DFT results

[TM] TiRh intermetallic in P4/mmm, uniaxially strained by -1.5% along [001]: mean atomic volume = 14.6 A^3/atom; vs experiment: unstrained TiRh (P4/mmm): volume 14.95 Å³/atom (diffraction)
[HSE06 hybrid DFT] NiAsO2 in P1, spins ferromagnetic: calculated band gap Eg = 1.46 eV
[r2SCAN meta-GGA] PbZrO3 in P21/m: Debye temperature (elastic) = 329.4 K
[BEEF-vdW] NiCo2 intermetallic in Fd-3m: C44 = 84.17 GPa, maximum site-projected spin moment = 1.766 μ_B, Hill-averaged Poisson ratio = 0.315, longitudinal wave speed cL in a polycrystal = 5.675 km s⁻¹, transverse sound velocity vt of the polycrystalline aggregate = 2.949 km s⁻¹, Debye temperature (elastic) = 432.9 K
[DFT (PBEsol)] Co2RhNi2Al5 intermetallic in P4mm: mean atomic volume = 11.9 A^3/atom
[r2SCAN meta-GGA] Ba2YAgO4 in P4/mmm: calculated direct band gap = 2.399 eV
[PET-OMAD-S (machine-learned potential)] V9Nb2 intermetallic in C2/m: minimum optical phonon frequency ω_min at the Γ point (imaginary modes negative) = 93.31 cm⁻¹
[optB86b-vdW+SOC] ordered PuAs0.75P0.25 in Pm-3m, +1.5% (001) biaxial strain: magnetic moment = 2.27 μB/atom
[MACE-MPA-0 (machine-learned potential)] Sc5C in R-3m: enthalpy of formation = -0.22 eV atom⁻¹
[SevenNet-l3i5 (machine-learned potential)] CrIr4 intermetallic in I4/m: VRH shear modulus G = 131.9 GPa, Hill-averaged Young's modulus = 349.9 GPa, C11 = 478.9 GPa, C12 = 238.1 GPa, C13 = 293.1 GPa, C33 = 413.1 GPa
[DFT (PBEsol)] Cs2Rb2Cu2PAs in Pm: enthalpy of formation = -0.30 eV atom⁻¹
[PET-OMat-S (machine-learned potential)] BaAuZn2Ga in I4mm: enthalpy of formation = -0.41 eV atom⁻¹